We ran GGA-PBEsol on Sc4InN5 (I4/mmm) and found that its shear modulus (Hill average) is 143.6 GPa, its Young's modulus (Hill average) is 349.3 GPa, its elastic constant C11 is 416.1 GPa, its elastic constant C12 is 89.73 GPa, its elastic constant C13 is 116.5 GPa and its elastic constant C33 is 366.8 GPa. When spinel LiTi2O4 (Fd-3m) is calculated with GGA-PBEsol, the formation energy is -3.0 eV per atom. We ran r2SCAN+D3(BJ)-ATM on W substituting for Nb in PNbS4 (I-4) (1 in 8) and found that its substitution energy is 1.9 eV. We ran GGA-PBEsol on a (10-11) slab of hexagonal GST124 (film 3.7 angstroms in thickness) (remark: doubtful) and found that its density of states within about 0.2 eV of the Fermi level is 0.501 states/eV per atom. When a (101) slab of Ba2Mg (I4/mcm) (film 5.6 angstroms in thickness) is calculated with GGA-PBEsol, the surface energy is 0.4 J/m². When SeS5 (C2) is calculated with PBE+D3(BJ), the shear modulus (Hill average) is 9.58 GPa, the Young's modulus (Hill average) is 24.14 GPa and the Poisson's ratio (Hill average) is 0.260. When a (0001) slab of HfC (hafnium carbide) (P63/mmc) (film 11.6 angstroms in thickness) is calculated with PET-MAD-S 1.6 (machine-learned potential), the surface energy is 1.8 J/m². In experiments on HfC (phase not stated), the mean surface energy is 2.13 J/m² (1723 K, multiphase equilibrium). When ZrGeO4 (zirconium germanate) (Cmmm) is calculated with GGA-PBEsol, the volume is 11 Å³ per atom. Experiment gives ZrGeO4 (I41/a) a volume of 10.41 Å³/atom (diffraction). When the neutral carbon interstitial (C_i) in Li2RhPtGa4 (R-3m) (supercell of 32 atoms) is calculated with GGA-PBE, the density of states within about 0.4 eV of the Fermi level is 0.302 states/eV per atom. When a (11-20) slab of In2AlAs2Sb (P3m1) (film 8.7 angstroms in thickness) is calculated with PBE+D3(BJ) (remark: doubtful: it includes the strain energy of another functional's geometry), the surface energy is 0.7 J/m². We ran PBE+D3 on the (11-20) surface of Ga3AlAs2Sb2 (P3m1) (6.3 Å film) (remark: doubtful: it includes the strain energy of another functional's geometry) and found that its surface energy is 0.6 J/m². When the (100) surface of InGa2P2As (Imm2) (8.1 Å film) is calculated with BLYP, the electron affinity is 3.4 eV. When a (010) slab of ferroelectric orthorhombic zirconia (film 5.1 angstroms in thickness) is calculated with GGA-PBEsol, the calculated smallest direct gap is 3.430 eV. Experimentally, bulk ZrO2 (monoclinic, P21/c) has a smallest direct gap of 5.3 eV (electron energy loss spectroscopy). When a (110) slab of B2 CoFe (Pm-3m) (film 7.9 angstroms in thickness) is calculated with GGA-PBE, the magnetic moment is 2.2 μB per atom. We ran MACE-MPA-0 (machine-learned potential) on ScBS3 (I-4m2) and found that its shear modulus (Hill average) is 48.26 GPa, its Young's modulus (Hill average) is 123.2 GPa, its elastic constant C11 is 184.8 GPa, its elastic constant C12 is 81.03 GPa, its elastic constant C13 is 34.98 GPa and its elastic constant C33 is 166.1 GPa. We ran GGA-PBE on a (110) slab of TiCoNiAl (P4mm) (film 8.4 angstroms in thickness) and found that its work function is 4.3 eV. We ran GGA-PBE on the (110) surface of zinc-blende SiGe (F-43m) (7.9 Å film, hydrogen-capped) and found that its electron affinity is 3.4 eV. When the (001) surface of SrLaI4 (C2/c) (9.3 Å film) is calculated with PET-OMat-S (machine-learned potential), the surface energy is 0.2 J/m². When a neutral hafnium monovacancy (V_Hf) in monoclinic hafnium oxide (hafnium-rich, 24 atoms/cell) is calculated with r2SCAN+D3(BJ) (remark: doubtful: it includes the strain energy of another functional's geometry), the formation energy is 17.7 eV. When Hf2Nb4B5 (C2) is calculated with LDA (remark: doubtful: it includes the strain energy of another functional's geometry), the formation energy is -0.5 eV per atom. When the (10-10) surface of In3Al3P3Sb2As (P31m) (18.9 Å film) is calculated with RPBE+D3, the electron affinity is 3.9 eV. When a (111) slab of Cs2TeI6 (cesium tellurium iodide) (Fm-3m) (film 20.1 angstroms in thickness) is calculated with GGA-PBEsol, the ionization energy is 5.6 eV. We ran LDA on neutral antisite tin on the tellurium sublattice (Sn_Te) (next to 2 Sn and 1 Zr) in ZrSnTe4 (P2/m) (supercell of 24 atoms) and found that its density of states within about 0.4 eV of the Fermi level is 0.432 states/eV per atom. When nitrogen on the carbon site (N_C) in Si5C (I-4m2) (1/5 substitution) is calculated with r²SCAN, the density of states within about 0.4 eV of the Fermi level is 0.098 states/eV per atom. We ran rev-vdW-DF2 on α-BeCl2 (Ibam) and found that its volume is 22 Å³ per atom. In experiments on it, the volume is 22.58 Å³/atom (diffraction). When Mg2ZnO3 (P-3m1) is calculated with HSE06@PBE, the calculated band gap is 5.0 eV. We ran GGA-PBEsol on yttrium on the calcium site (Y_Ca) (site 2 of 2) in BaSrCa2Sn2 (Pmn21) (1/8 substitution) and found that its lattice constant a is 5.188 Å, its lattice constant b is 8.498 Å, its lattice constant c is 9.519 Å, its mean distance from the doped site to its 4 nearest neighbours is 3.114 Å and its change in volume per atom is -0.667 %. We ran PW91 on the neutral hydrogen interstitial (H_i) in K4PtGeF12 (P-3m1) (supercell of 36 atoms) and found that its net spin moment of the cell is 0.995 μB and its largest spin moment on one atom is 0.649 μB. We ran r2SCAN+D3(BJ) on Al2AsSb (P-4m2) and found that its hole mass (harmonic mean over directions) is 0.228 m_e. We ran r²SCAN on O substituting for N (site 2 of 2) in In3NP2 (Pm) (1 in 4) and found that its lattice constant a is 6.855 Å, its lattice constant b is 4.003 Å, its lattice constant c is 9.668 Å, its mean distance from the doped site to its 4 nearest neighbours is 2.318 Å and its change in volume per atom is 1.006 %. We ran r²SCAN on the (100) surface of RhIrO4 (Cmmm) (6.4 Å film) and found that its density of states within about 0.2 eV of the Fermi level is 0.806 states/eV per atom. We ran GGA-PBE on alpha-Ti (P63/mmc) and found that its lattice constant a is 2.937 Å and its lattice constant c is 4.656 Å. In experiments on it, a = 2.951, c = 4.679 Å.